First-principles data

crystal	space group	system	theory	remark	result	experimental value
L12 Ni₃In	-	[001]–[110] shear strain: +3%	hybrid DFT (HSE06)	-	density of states within about 0.2 eV of the Fermi level 0.319 states/eV per atom; spin polarisation near the Fermi level -4.51 %; largest spin moment on one atom 0.576 μB; energy relative to the unstrained cell 3.724 meV/atom; shear stress 3.002 GPa	-
tetragonal Na₃OsS₄	I4/mmm	-	DFT-PBEsol	-	volume 19.7 Å³ per atom	-
Ru2SiGe	P21	-	GW (G0W0 from r2SCAN)	doubtful	calculated band gap 0.40 eV	RuSi0.5Ge0.5 (alloy, P213): band gap 0.2 eV (electrical transport)
rhombohedral COSe	R3m	-	DFT (LDA)	-	hole mass (harmonic mean over directions) 1.970 m_e	-
CrC2	P6/mmm	-	DFT-PBEsol	not the ground state	volume 7.7 Å³ per atom	-
triclinic Rb₄SiO₄	P1̄	under uniaxial strain of -3% in the [100] direction	DFT (r2SCAN)	-	energy relative to the unstrained cell 1.844 meV/atom; uniaxial stress, positive in tension -0.948 GPa	-
tetragonal Na₅InF₈	I4̄	-	DFT-PBEsol	doubtful: differences from other cells or methods may come from unequal k-meshes, smearings or other settings	median energy of the optical transitions 13.16 eV	-
tetragonal ScNbCoZn	P4mm	-	MACE-MPA-0 (machine-learned potential)	without LO-TO splitting	top optical phonon 184 cm⁻¹	-
orthorhombic CoNiCu₃	Imm2	-	PET-OMat-S (machine-learned potential)	-	shear modulus (Hill average) 63.92 GPa; Young's modulus (Hill average) 169.8 GPa; Poisson's ratio (Hill average) 0.329; longitudinal speed of sound in a polycrystal 5.276 km/s; transverse speed of sound in a polycrystal 2.666 km/s; elastic Debye temperature 395.6 K	-
monoclinic Zr₇Mn₂	C2/m	-	DFT (r2SCAN)	-	volume 20.2 Å³ per atom	-
cubic NbCu₃	Pm3̄m	using the NbRu₃ cell parameters	DFT-PBEsol	-	mean Fermi velocity 2.035 10⁵ m/s; spin polarisation near the Fermi level -5.78 %	-
Ta2VPd12	I4/m	-	DFT-PBEsol	-	density of states within about 0.4 eV of the Fermi level 0.872 states/eV per atom	-